Calculated properties

1. rhombohedral PtGe6Se3Te4 (R3m): r2SCAN+rVV10 electronic DOS in a window of about ±0.4 eV centered on the Fermi energy 0.234 states/eV per atom
2. Mg6MnAs2 (P-62m): HSE12s electronic DOS in a window of about ±0.2 eV centered on the Fermi energy 0.224 states/eV per atom, spin polarization near E_F -76.73 %, maximum site-projected spin moment 4.434 Bohr magnetons
3. SrCrO4 (Pnma): DFT (r2SCAN) volumetric mass density 4.006 g/cc, average nearest-neighbor distance ⟨d_NN⟩ 1.791 Å, a 8.574 Å, lattice parameter b 5.547 Å, unit-cell parameter c 7.099 Å, mean distance between the strontium site and the 12 closest atoms 2.882 Å; vs experimental value: SrCrO4 (monoclinic, P21/c): density 3.9 g/cm³ (288 K)
4. rhombohedral BaLa2Ir (R-3m), -1% biaxial strain in the (0001) plane: DFT (PBEsol) electronic DOS in a window of about ±0.2 eV centered on the Fermi energy 0.920 states/eV per atom, mean magnitude of the group velocity on the Fermi surface 2.984 10⁵ m/s, strain energy per atom 1.402 meV per atom, direction-averaged in-plane stress σ_ip (positive for tension) -0.627 GPa
5. monoclinic Al2B4SbPAs4 (Cm): DFT (r2SCAN) (remark: doubtful) conduction-band effective mass 0.32 m₀
6. monoclinic TaCoTe2 (P21/c), at 4.5 GPa: r2SCAN+D3(BJ) first-shell Co bond distance (max.) 2.847 Å, ΔV/V_0 -8.226 %
7. RbMgSb (P4/nmm): rSCAN formation energy from the elements -0.72 eV per atom
8. rhombohedral Mg2AsBiO6 (R3), on the lattice of Mg2ScBiO6: hybrid DFT (HSE06) calculated energy band gap 3.75 eV
9. Ta5NbC2As2 (Amm2): TM (remark: doubtful) electronic DOS in a window of about ±0.2 eV centered on the Fermi energy 0.482 states/eV per atom
10. orthorhombic Hf5Co (Cmmm): PET-OMat-S (machine-learned potential) atomic volume 20.1 Å³/atom
11. monoclinic TaMoReSe6 (Cm): LAK (remark: doubtful: it includes the strain energy of another functional's geometry) formation energy from the elements -0.63 eV per atom
12. hexagonal Ta3Ir3Ge2Si (P-62m): PET-OMat-S (machine-learned potential) Voigt–Reuss–Hill shear modulus 95.03 GPa, isotropic Young's modulus in the Voigt–Reuss–Hill (VRH) scheme 251.6 GPa, stiffness matrix element C11 390.3 GPa, stiffness matrix element C12 178.4 GPa, stiffness matrix element C13 172.6 GPa, stiffness matrix element C33 322.7 GPa
13. In4AlP4Sb (R3m), -0.5% uniaxial strain along [0001]: DFT (r2SCAN) atomic volume 26.2 Å³/atom
14. K3AlF6 (Fm-3m), -1% biaxial strain in the (001) plane: DFT (PBEsol) strain energy per atom 1.442 meV per atom, direction-averaged in-plane stress σ_ip (positive for tension) -1.164 GPa
15. D022 NbNi3: PET-OMat-S (machine-learned potential) atomic volume 12.4 Å³/atom; vs experimental value: volume 12.14 Å³/atom (diffraction)
16. tetragonal YRh2Al2 (I4/mmm): MACE-MPA-0 (machine-learned potential) Voigt–Reuss–Hill shear modulus 24.68 GPa, isotropic Young's modulus in the Voigt–Reuss–Hill (VRH) scheme 68.99 GPa, stiffness matrix element C11 147.7 GPa, stiffness matrix element C12 81.78 GPa, stiffness matrix element C13 105.7 GPa, stiffness matrix element C33 133.5 GPa